At the DFT (PBEsol) level, ordered Ta1.5Nb1.5Pb (R32) (+2.4% (0001) biaxial strain) shows a density of states within about 0.2 eV of the Fermi energy of 0.953 states/eV per atom. According to PBE0, InAlN2 (P3m1) has a calculated E_gap of 2.61 eV. In the lab, Al0.5In0.5N (alloy, wurtzite, P63mc) shows an optical gap of 2.56 eV (film, sputtered on sapphire, degenerate n-type 10^20-10^21 cm-3, Burstein-Moss shifted). At the DFT (PBEsol) level, ordered In0.75Al0.25N (C2/m) (uniaxial strain ε = +2% along [001]) shows an E_strain of 2.881 meV per atom and an axial stress under uniaxial loading (tensile positive) of 3.998 GPa. According to DFT-LDA, cubic ruthenium ditelluride (remark: doubtful) has a shear modulus (VRH average) of 86.07 GPa, a VRH Young's modulus of 212.0 GPa, an elastic modulus C11 of 274.5 GPa, an elastic modulus C12 of 60.20 GPa, an elastic modulus C44 of 74.31 GPa and a polycrystalline Poisson's ratio ν (Hill average) of 0.232. At the GFN1-xTB (tight binding) level, Nb2W2Se7Te (Cm) (+1.5% (100) biaxial strain) shows a cell volume per atom of 18.7 Å³ per atom. At the DFT (PBE) level, FeCoSi4 (R-3m) (-2.4% (0001) biaxial strain) shows a cell volume per atom of 12.7 Å³ per atom. At the DFT (PBE) level, a 2D sheet of ordered PbS0.5Se0.5 shows an E_form of -0.48 eV atom⁻¹. According to DFT-LDA, ordered Mo0.5W0.5Se2 (P-3m1) (uniaxial strain ε = +2.4% along [11-20]) has a calculated smallest direct gap of 1.224 eV. In experiments on unstrained Mo0.5W0.5Se2 (alloy, P63/mmc), the smallest direct gap is 1.6 eV (80 K, reflectance).